Calculated properties

| Formula | Symmetry | Case | Theory | Remark | Result | experiment |
|---|---|---|---|---|---|---|
| Al3CuNi (11-20) surface | P3m1 | - | RPBE | - | Ead of H using RPBE -0.20 eV; OH adsorption energy (RPBE) -1.07 eV; H adsorption energy minus OH adsorption energy (RPBE) 0.87 eV | - |
| SrPb2Ir3O11 | Pn-3 | - | r²SCAN | - | mass density 9.55 g/cm³; energy above the convex hull of competing phases 63 meV per atom; cohesive energy Ec 4.76 eV atom⁻¹; density of states at the Fermi level 0.43 per eV per atom | - |
| Hg8P2Se7 | P222_1 | - | r²SCAN | - | magnetic moment per atom 0.00 μB per atom | - |
| GeSi11C12 | Pmc2_1 | - | r²SCAN+rVV10 | - | V/N 10.4 A^3/atom | - |
| InScO3 | R3c | - | HSE | - | calculated Eg (direct) 4.44 eV; calculated band-gap energy (incl. SOC) 4.44 eV | - |
| Hg8Cu16Si7PoTe32 | P-42m | - | r²SCAN | - | heat of formation -0.13 eV atom⁻¹ | - |
| Mn2Cr2SiB4 | Immm | - | r²SCAN | - | mass density 6.11 g/cm³; energy above the convex hull of competing phases 22 meV per atom; cohesive energy Ec 5.15 eV atom⁻¹; density of states at the Fermi level 0.25 per eV per atom | - |
| MgLi5NaTe4 | R3m | - | r²SCAN | - | energy separation between the CBM and the opposite-spin conduction band edge 0.00 eV; energy separation to the next conduction band at the CBM 1.07 eV; minimum splitting between the top two valence bands near the VBM 0.00 eV; effective hole mass mh* along the direction of smallest mass 0.85 m_0; energy separation between the VBM and the opposite-spin valence band edge 0.00 eV; VB1–VB2 splitting at the VBM 0.00 eV | - |
| In2Rb2Te3Se (313) surface | Fmm2 | - | r²SCAN+rVV10 | - | E_surf 0.36 J m-2 | - |
| Ti2Th2La2RbCsO12 | Pmma | - | r²SCAN | - | V/N 15.7 A^3/atom | - |
| Sn6SiO8 | P63mc | - | r²SCAN | - | V/N 18.3 A^3/atom | volume = 18.77 Å³/atom (diffraction) |
| HgNb2C | P-3m1 | - | r²SCAN | - | V/N 15.8 A^3/atom | - |
| cubic ZrSrO3 (110) surface | Pm-3m | - | r²SCAN | may be polar | E_surf 3.63 J m-2 | - |
| Fe2Ir3 | R-3m | (0001) surface | learned potential, on a structure that it relaxed and DFT didn't | - | H adsorption energy from a machine-learned potential (geometry optimized with that potential, not DFT) -0.39 eV | - |
| Zr2Ca3BaRb4O10 | C2 | - | r²SCAN+U ΔSCF, scaled to measurement | - | estimated E_abs (Ce³⁺, lowest 4f→5d) 1.96 eV | - |
| LaCo4P12 | Im-3 | - | r²SCAN | - | compression modulus 153 GPa | - |